Simulation summary

compound & space group & case & theory & remark & result & lab value \\
\hline
GaAl₅N₄P₂ & P31m & Pb_Al center (3-fold site), 20% Pb-doped & PBE & doubtful & net spin moment of the cell 0.132 μB; largest spin moment on one atom 0.015 μB & - \\
SnPbSSe & R3m & (11-20)-oriented surface, film 6.3 angstroms in thickness & PBEsol & - & ionization energy 4.27 eV & - \\
Nb₂TaTiC₂ & P3m1 & Hf_Ta center, substituted fraction x = 1/4 & TPSS & - & density of states within about 0.4 eV of the Fermi level 0.624 states/eV per atom & - \\
CdI2-type PtSe₂ & - & isolated sheet, 1-layer slab & LDA & - & formation energy -0.33 eV/atom & - \\
Y₂O₃ & R-3c & - & LDA & - & volume 13.9 Å³/atom & Y2O3 (Ia-3): volume 14.81 Å³/atom (diffraction) \\
VMoS₂Te₂ & P3m1 & v_V⁰ center, 24-atom cell, chemical potentials of the pure elements & LDA & doubtful: it includes the strain energy of another functional's geometry & formation energy 2.90 eV & - \\
Zr₂Hf₂C₃N & R-3m & - & AM05 & - & density of states within about 0.4 eV of the Fermi level 0.151 states/eV per atom & - \\
LaOBiTe₂ & P4/nmm & (110)-oriented surface, film 8.5 angstroms in thickness & r²SCAN & - & ionization energy 4.54 eV & - \\
Y2TaSbO8 & P2 & - & PW91 & doubtful & hole mass (harmonic mean over directions) 3.545 m_e & - \\
AlGa₂As₃ & P3m1 & (11-20)-oriented surface, film 6.1 angstroms in thickness & PBE & - & calculated band gap 0.35 eV & - \\
Ni₃Fe₂Mn & P2/m & - & PET-OMat-S (machine-learned potential) & without LO-TO splitting & highest zone-center phonon frequency 276 cm-1 & - \\
Fe2PCl & - & Si substituting for P in a sheet, 11.1% Si & WC & - & density of states within about 0.4 eV of the Fermi level 0.726 states/eV per atom; spin polarisation near the Fermi level -15.09 % & - \\
A-type Lu2O3 & P-3m1 & (0001) surface, 5.7 Å film & PBEsol & - & mean distance to the nearest neighbour 2.228 Å; distance between the film's outermost nuclei 4.163 Å; shortest distance between two atoms 2.158 Å & - \\
Ti₂Hf₂N₄BrCl₃ & Pm & - & PBE+D3(BJ) & - & density 5.204 g/cm³; mean distance to the nearest neighbour 2.202 Å; lattice constant a 8.042 Å; lattice constant b 3.401 Å; lattice constant c 9.004 Å; β of the conventional cell 115.8 ° & - \\
PtHfS₄ & P2/m & isolated sheet, 1-layer slab & PBE+D3(BJ) & doubtful: the cell's symmetry or starting geometry may have kept it from a lower structure & mean distance to the nearest neighbour 2.447 Å & - \\
Hf2ZrSnO8 & Pm & - & PBE & - & density 8.319 g/cm³; mean distance to the nearest neighbour 2.049 Å; lattice constant a 5.337 Å; lattice constant b 3.581 Å; lattice constant c 7.258 Å; β of the conventional cell 90.07 ° & - \\